Task: estimate the PBEsol result for Co<sub>3</sub>Pd (P-6m2).
Answer: formation energy 0.1 eV/atom

Task: estimate the PBEsol result for copper thiogallate (P3m1) (+1% biaxial strain in the (0001) plane).
Answer: calculated band gap 0.0 eV
In experiments on unstrained CuGaS2 (phase not stated), the band gap is 2.4 eV (direct).

Task: estimate the SCAN result for wurtzite MgO (P63mc) (+3% biaxial strain in the (11-20) plane).
Answer: energy relative to the unstrained cell 11.32 meV/atom and mean in-plane stress, positive in tension 5.640 GPa

Q: What does WC give for alpha-titanium (P6<sub>3</sub>/mmc) (+1.6% biaxial strain in the (0001) plane)?
A: The density of states within about 0.2 eV of the Fermi level is 1.076 states/eV per atom and the mean Fermi velocity is 2.712 10⁵ m/s.

Task: estimate the HSE06@PBE result for CdZn<sub>2</sub>Te<sub>3</sub> (P3m1).
Answer: calculated smallest direct gap 1.836 eV

Q: What does PBE+D4 give for InAl<sub>3</sub>Sb<sub>2</sub>As<sub>2</sub> (Amm2)?
A: The longitudinal speed of sound in a polycrystal is 4.711 km/s, the transverse speed of sound in a polycrystal is 2.629 km/s and the elastic Debye temperature is 289.4 K.

Task: estimate the SevenNet-l3i5 (machine-learned potential) result for Hg<sub>3</sub>Al (I4/mmm) (remark: doubtful: it relaxed to a cell whose proportions differ from the given one's by over 8%).
Answer: formation energy 0.1 eV/atom

Q: What does PBEsol give for Pd<sub>4</sub>Ag<sub>5</sub>Sn<sub>3</sub> (P3m1)?
A: The volume is 17 Å³/atom.

Task: estimate the PET-MAD-S 1.6 (machine-learned potential) result for a two-dimensional structure of ordered InSe<sub>0.5</sub>S<sub>0.5</sub> (-1.2% biaxial strain in its plane).
Answer: energy relative to the unstrained cell 2.464 meV/atom and mean in-plane stress, positive in tension -1.004 N/m

Q: What does MACE-MPA-0 (machine-learned potential) give for MgHg<sub>2</sub>O<sub>3</sub> (Cmc2<sub>1</sub>)?
A: The shear modulus (Hill average) is 21.07 GPa, the Young's modulus (Hill average) is 58.70 GPa, the Poisson's ratio (Hill average) is 0.393, the longitudinal speed of sound in a polycrystal is 3.833 km/s, the transverse speed of sound in a polycrystal is 1.610 km/s and the elastic Debye temperature is 214.6 K.

Task: estimate the PBEsol result for Sn3Si4C5Ge2 (Cm) (-0.8% biaxial strain in the (001) plane).
Answer: volume 15 Å³/atom

Q: What does PBE+D3 give for InAgP<sub>2</sub>O<sub>6</sub> (C2)?
A: The volume is 13 Å³/atom.

Q: What does PBEsol give for Cd3BN3 (P4/mmm)?
A: The density of states within about 0.2 eV of the Fermi level is 0.080 states/eV per atom.

Q: What does HSE06@PBE give for ordered Ga<sub>0.75</sub>Al<sub>0.25</sub>As (Pmm2) (-2% biaxial strain in the (100) plane)?
A: The calculated smallest direct gap is 1.623 eV.
Experiment gives Ga0.75Al0.25As (alloy, F-43m) a band gap of 1.81 eV (film, 300 K, direct, reflectivity).

Q: What does PBEsol give for NbZrCN (P4/mmm) (-1% uniaxial strain along [100])?
A: The density of states at the Fermi level is 0.351 states/eV per atom, the mean Fermi velocity is 7.900 10⁵ m/s, the energy relative to the unstrained cell is 1.605 meV/atom and the uniaxial stress, positive in tension is -4.422 GPa.

Task: estimate the PBE result for TiWSi<sub>4</sub> (Amm2).
Answer: volume 14 Å³/atom

Task: estimate the PBEsol result for SnPbSi<sub>2</sub>O<sub>8</sub> (Imm2) (on the lattice of SnGeSi2O8).
Answer: calculated band gap 2.6 eV

Q: What does PBE+U give for Ni<sub>2</sub>Ti<sub>2</sub>O<sub>7</sub> (C2/m)?
A: The formation energy is -2.1 eV/atom.

Task: estimate the rigid-ion Morse (force field) result for BaCaTi2O6 (P4mm) (-1% biaxial strain in the (001) plane) (remark: doubtful: it relaxed to a cell whose proportions differ from the given one's by over 8%).
Answer: volume 12 Å³/atom

Q: What does PBE+U give for RbV<sub>3</sub>O<sub>6</sub>F (R-3)?
A: The largest spin moment on one atom is 1.100 μB.

Q: What does r2SCAN give for CdHgZn<sub>2</sub>S<sub>4</sub> (P3m1) (+3% biaxial strain in the (0001) plane, other dimensions held)?
A: The mean electron effective mass is 0.13 m_e.

Task: estimate the LDA result for T2 phase W<sub>5</sub>B<sub>2</sub>Si (remark: doubtful: it includes the strain energy of another functional's geometry).
Answer: formation energy -0.3 eV/atom

Task: estimate the MACE-MPA-0 (machine-learned potential) result for LaPt2Zn (P63/mmc).
Answer: bulk modulus 125 GPa

Q: What does LDA give for FeB-type manganese monoboride (Pnma)?
A: The volume is 8 Å³/atom.
In experiments on MnB (Pnma), the volume is 8.59 Å³/atom (300 K, diffraction).